Compound, Symmetry, System, Functional, Remark, Result, measured
WHfLi2Se6, R3, -, DFT (PBE), -, hole mass (harmonic mean over directions) 0.920 m_e, -
Bi2SSeTe, -, two-dimensional crystal, HSE06@PBE, -, calculated band gap 1.74 eV, -
Sb, Pm-3m, -, DFT (PBE), doubtful, density of states within about 0.2 eV of the Fermi level 0.503 states/eV per atom, -
1T-titanium(IV) selenide, -, -, rev-vdW-DF2, -, lowest optical phonon at the zone centre (negative if imaginary) 138.4 cm⁻¹, -
B2 TaRu, Pm-3m, -, r2SCAN meta-GGA, -, density of states within about 0.2 eV of the Fermi level 1.392 states/eV per atom; mean Fermi velocity 3.471 10⁵ m/s, -
TiSnS4, Cm, -1% biaxial strain in the (100) plane, r2SCAN+D3(BJ), -, longest distance from S to its first shell of neighbours 2.598 Å; strain normal to the (100) plane 0.622 %, -
BaPbOS, R3m, -, RPBE, -, mean electron effective mass 0.30 m_e, -
CuPb2TeO6, I4/m, -, DFT (PBEsol), -, net magnetic moment 0.10 μB/atom, -
Cu2NBr, P-4m2, at the lattice parameters of Cu2NCl, DFT (PBE), -, density of states within about 0.2 eV of the Fermi level 0.475 states/eV per atom; mean Fermi velocity 4.252 10⁵ m/s, -
VTa3S10, P4mm, -, PET-OMat-S (machine-learned potential), -, formation energy -0.44 eV/atom, -
zirconium nitride fluoride, P42/mmc, -, HSE06 hybrid DFT, doubtful: it includes the strain energy of another functional's geometry, energy relative to the F-43m order 309.6 meV/atom, -
elemental iron, I4/mmm, -1.5% biaxial strain parallel to (001), r2SCAN meta-GGA, -, net magnetic moment 0.00 μB/atom, "Fe (bct, I4/mmm): saturation moment per atom = 2.2 μB (40 K, 0.8 nm film on MgO(001), Au capped, polarised neutron reflection)"
Al4PAs3, Amm2, -, DFT (PBEsol), -, lattice constant a 3.979 Å; lattice constant b 7.960 Å; lattice constant c 11.26 Å; density 3.388 g/cm³; mean distance to the nearest neighbour 2.417 Å, -
InCu2ScO4, P-3m1, -, DFT (PBEsol), -, formation energy -1.81 eV/atom, -
CuIn5O8, F-43m, +0.5% uniaxial strain along [001], DFT (PBE), -, "density of states within about 0.4 eV of the Fermi level 0.230 states/eV per atom; energy relative to the unstrained cell 0.086 meV/atom; uniaxial stress, positive in tension 0.461 GPa", -
hcp Mg, P63/mmc, -, DFT (PBE), -, volume 22.8 Å³/atom, volume = 23.79 Å³/atom (diffraction)